[PBE] stannite Cu2ZnSnS4, +0.8% biaxial strain in the (001) plane: average volume per atom = 20.6 Å³/atom; vs experiment: unstrained Cu2ZnSnS4 (I-4): volume = 20.02 Å³/atom (293 K, diffraction)
[r2SCAN] NiSb2 (space group Pnnm), +0.8% biaxial strain in the (010) plane: average volume per atom = 21.4 Å³/atom; vs experiment: unstrained NiSb2 (Pnnm): volume = 20.95 Å³/atom (diffraction)
[PET-OMat-S (machine-learned potential)] AgNiAsCl (space group R3m), +1.6% biaxial strain in the (0001) plane: average volume per atom = 18.8 Å³/atom
[PBE] CaPd2PAs (space group P4mm): average volume per atom = 18.4 Å³/atom
[MACE-MPA-0 (machine-learned potential)] MnFeNi2 (space group Pmmm), -1.5% biaxial strain in the (010) plane: average volume per atom = 11.4 Å³/atom
[PBEsol] K2NiF4-type Ba2RuO4 (space group I4/mmm): average volume per atom = 14.8 Å³/atom
[PBE] HfTi3O8 (space group P-4m2): average volume per atom = 10.4 Å³/atom
[PET-OMat-S (machine-learned potential)] NbMoN2 (space group Pmm2), -2.4% biaxial strain in the (001) plane: average volume per atom = 10.3 Å³/atom
[GFN1-xTB (tight binding)] Si2CGe (space group R3m), -1% biaxial strain in the (0001) plane: average volume per atom = 16.3 Å³/atom
[PBEsol] ordered Mn3Sn0.5Ge0.5C (space group P4/mmm): average volume per atom = 10.9 Å³/atom
[PBE] V2O (space group C222): average volume per atom = 11.3 Å³/atom
[r2SCAN+rVV10] AlTaC2 (space group P4/mmm): average volume per atom = 10.4 Å³/atom
[PET-OMat-S (machine-learned potential)] FeMn2 (space group P-3m1): average volume per atom = 11.1 Å³/atom
[PBE] PtNi3GeSi3 (space group Pm), +3% uniaxial strain along [001]: average volume per atom = 13.6 Å³/atom
[MACE-MPA-0 (machine-learned potential)] ScIn2GaO6 (space group R3), +1.2% biaxial strain in the (0001) plane: average volume per atom = 12.2 Å³/atom
[LDA] GaAl2P2As (space group Imm2): average volume per atom = 20.8 Å³/atom
[PET-OMat-S (machine-learned potential)] Na2Pt (space group P63/mmc): average volume per atom = 21.7 Å³/atom
[PET-OMat-S (machine-learned potential)] Co9Cu5 (space group P3m1), -2.4% biaxial strain in the (0001) plane: average volume per atom = 10.8 Å³/atom
[r2SCAN] B2 ScAl (space group Pm-3m), +4.5% biaxial strain in the (111) plane: average volume per atom = 20.8 Å³/atom
[PBE+D3(BJ)] BiVSe4 (space group P-6m2): average volume per atom = 23.1 Å³/atom
[LDA] AgCu2Sn (space group R-3m), at 4.5 GPa: average volume per atom = 14.6 Å³/atom
[RPBE] cubic perovskite KMgF3: average volume per atom = 14.1 Å³/atom; vs experiment: volume = 12.70 Å³/atom (diffraction)
[PBEsol] LuMnHg2 (space group P4/mmm), -2% biaxial strain in the (100) plane: average volume per atom = 19.8 Å³/atom
[PBEsol] SrMn2As2 (space group P-3m1) (remark: not the ground state): average volume per atom = 19.6 Å³/atom
[rev-vdW-DF2] HfSSe (space group P-3m1), at 4 GPa: average volume per atom = 21.6 Å³/atom
[LDA] ordered In0.5Al0.5P0.5Sb0.5 (space group R3m): average volume per atom = 26.8 Å³/atom
[PBEsol] Na4BN2Cl (space group P4/mmm) (remark: doubtful): average volume per atom = 25.9 Å³/atom
[PBE] Cd2SSe (space group R-3m): average volume per atom = 22.6 Å³/atom
[PBEsol] CoB (space group Pnma): average volume per atom = 7.6 Å³/atom; vs experiment: volume = 7.86 Å³/atom (diffraction)
[MACE-MPA-0 (machine-learned potential)] ordered Si0.25Ge0.75 (space group P-6m2), +2% uniaxial strain along [1-100]: average volume per atom = 22.9 Å³/atom
[GFN1-xTB (tight binding)] ordered GaP0.6As0.4 (space group I-4m2): average volume per atom = 23.0 Å³/atom
[PBEsol] InGaAlSb3 (space group Imm2): average volume per atom = 30.7 Å³/atom